DFT results

V3Ni5Pt4 in No. 119
functional: DFT (r2SCAN)
V/N: 12.7 A^3/atom

MoBr3 in R-3
functional: DFT (r2SCAN)
V/N: 29.8 A^3/atom
lab value: MoBr3 (Pmmn): volume = 28.53 Å³/atom (diffraction)

CrZrF6 in No. 139
functional: DFT (r2SCAN)
V/N: 17.4 A^3/atom

Na2CrF4 in P21/c
functional: r2SCAN+U+rVV10
V/N: 12.4 A^3/atom
lab value: volume = 12.92 Å³/atom (diffraction)